r²SCAN run on AlPt₂NiFe₂(111) in P2/m, monoclinic finished: surface energy σ = 1.75 J/m²
r2SCAN+rVV10 run on Sr₃PBr₃ in I4₁32, cubic finished: bulk modulus B0 = 23 GPa
r²SCAN run on GaNaGeO₄(210) in Pna2₁, orthorhombic finished: surface energy σ = 0.96 J/m²
r²SCAN run on Sc₁₄K₄Se₂₁ in C2/m, monoclinic finished: bulk modulus B0 = 39 GPa
r²SCAN run on ReMoC in P6₃mc, hexagonal finished: atomic volume = 11.9 Å^3/atom
HSE run on RbK3Cu12Se8 in Pm finished: calculated bandgap energy = 1.03 eV
r²SCAN run on PbSnO4 in Pbcn finished: density = 8.33 g/cc, formation energy ΔEcp relative to the most competing phases = 46 meV per atom, cohesive energy per atom = 4.28 eV per atom
r2SCAN+U run on SnFe₈Cs₈Si₁₅O₄₈ in P1, triclinic, gap: HSE06, wavelength: 589, thickness: 500 finished: calculated EP at the smallest direct gap = 4.44 eV
r²SCAN run on Pd₂PTe₃ in P3̄m1, trigonal finished: atomic volume = 23.4 Å^3/atom
r²SCAN run on Ir4Be3Zn in P4/mmm finished: magnetic moment = 0.00 μ_B/atom
r2SCAN+rVV10 run on Cu₃La(101̄4) in R3̄m, rhombohedral finished: surface energy σ = 1.34 J/m²
r²SCAN run on iron monoaluminide (FeAl) in R3̄m, rhombohedral finished: atomic volume = 13.2 Å^3/atom; vs expt.: FeAl (Pm-3m): volume = 12.32 Å³/atom (diffraction)